Calculated properties

InWN3 (Pmc21) (+3% biaxial strain in the (001) plane) was studied in r²SCAN, where its calculated smallest direct gap equals 1.503 eV.
C10 Cl8 (P2₁/c, #14) was studied in HSE06+D3, where its calculated smallest direct gap equals 3.080 eV.
Within HSE, La1 Rb2 Te4 Y1 (P2/m, #10) is found to have a calculated smallest direct gap of 2.158 eV and a hole mass (harmonic mean over directions) of 0.407 m_e.
ordered In₀.₆₂₅Ga₀.₃₇₅S (P3m1, #156) was studied in GGA-PBEsol, where its calculated smallest direct gap equals 0.864 eV.
N8 Si5 Zr1 (F4̄3m, #216) was studied in HSEsol, where its calculated smallest direct gap equals 4.664 eV.
Within DD-RSH-CAM, Ga2Al4P5As (P3m1) (-3% biaxial strain in the (0001) plane) is found to have a calculated smallest direct gap of 2.916 eV and a median energy of the optical transitions of 5.729 eV.
BaGa4O7 (Pmn21) was studied in r²SCAN, where its calculated smallest direct gap equals 3.401 eV.
C1 Sn1 (R3m, #160) was studied in r²SCAN, where its calculated smallest direct gap equals 1.061 eV.
Within r²SCAN, In5AlSb6 (Pm) is found to have a calculated smallest direct gap of 0.301 eV.
Co1 H6 Na1 Rb2 (P3̄m1, #164) ([0001]–[11̄00] shear strain: +2.4%) was studied in HSE, where its calculated smallest direct gap equals 4.181 eV, its median energy of the optical transitions equals 8.261 eV, its energy relative to the unstrained cell equals 0.146 meV/atom and its shear stress equals 0.113 GPa.
MgZrTe2 (P63/mmc) (at 0.5 GPa) was studied in GGA-PBEsol, where its calculated smallest direct gap equals 0.469 eV.
Al1 Br6 Ga1 Pb1 (R3, #146) ([112̄0] axis strained uniaxially by +1%) was studied in rev-vdW-DF2, where its calculated smallest direct gap equals 2.562 eV.
ordered MgSe₀.₁₂₅Te₀.₈₇₅ (Fmm2, #42) ((100)-plane biaxial strain: +0.75%) was studied in HSE, where its calculated smallest direct gap equals 3.059 eV, its hole mass (harmonic mean over directions) equals 0.701 m_e, its energy relative to the unstrained cell equals 0.724 meV/atom and its mean in-plane stress, positive in tension equals 0.483 GPa.
Within HSEsol, C₉H₁₁NO₃ (P1, #1) is found to have a calculated smallest direct gap of 4.666 eV.
C4H12F4O2Se2Sn2 (P-1) (+1.2% uniaxial strain along [100]) was studied in HSE06+D3, where its calculated smallest direct gap equals 5.103 eV.
C₂₄H₁₆S₂ (P2₁/c, #14) was studied in DD-r²SCANH, where its calculated smallest direct gap equals 3.440 eV.
Within r²SCAN+rVV10, Ba1 Mg3 O4 (Cmmm, #65) is found to have a calculated smallest direct gap of 3.025 eV.
Within HSE, Mg2 Ni3 O8 (C2/m, #12) is found to have a calculated smallest direct gap of 2.708 eV.
Within HSE, As1 Sb1 Si1 Zn1 (I2₁2₁2₁, #24) is found to have a calculated smallest direct gap of 1.048 eV.
Cs2Rb2AuBr2Cl (P2/m) was studied in HSE, where its calculated smallest direct gap equals 4.139 eV.
Within r²SCAN, As1 Br1 Cl2 Zn3 (Pm, #6) is found to have a calculated smallest direct gap of 1.614 eV.
Within AM05, B1 Br1 O3 Sn2 (P321, #150) is found to have a calculated smallest direct gap of 2.822 eV.
CClN (P4/nmm) was studied in DSH, where its calculated smallest direct gap equals 10.27 eV.
Ca1 Cl1 Cs2 I3 (Immm, #71) was studied in HSE, where its calculated smallest direct gap equals 5.054 eV.
Within r²SCAN, M'-LuTaO₄ (P2/c, #13) ((010)-plane biaxial strain: +1.5%) is found to have a calculated smallest direct gap of 4.794 eV.
Within PBE0, Ag2 In1 S4 Sc1 (P2/m, #10) is found to have a calculated smallest direct gap of 3.143 eV and a median energy of the optical transitions of 6.719 eV.
Within HSE, Br4 Pb1 Tl2 (C2/m, #12) is found to have a calculated smallest direct gap of 2.978 eV.
C₁₄H₂₄Sn₂ (C2/m, #12) was studied in rVV10, where its calculated smallest direct gap equals 4.368 eV.
Within HSE, Cd1 Ga2 O4 (P4̄2m, #111) is found to have a calculated smallest direct gap of 3.101 eV, a shear modulus (Hill average) of 34.67 GPa, a Young's modulus (Hill average) of 93.34 GPa, an elastic constant C11 of 121.9 GPa, an elastic constant C12 of 101.5 GPa and an elastic constant C13 of 75.20 GPa. Measurements on Cd1 Ga2 O4 (Fd-3m) find a band gap of 3.5 eV (powder, diffuse reflectance).
Within MS0, Al2 B1 N4 Sc1 (P2/m, #10) is found to have a calculated smallest direct gap of 2.306 eV.
Within mBEEF, C2 N4 O4 Te3 (C2/c, #15) is found to have a calculated smallest direct gap of 0.875 eV.
La2 O2 S1 (P3̄m1, #164) (fixed Pr₂O₂S cell) was studied in HSEsol, where its calculated smallest direct gap equals 4.614 eV.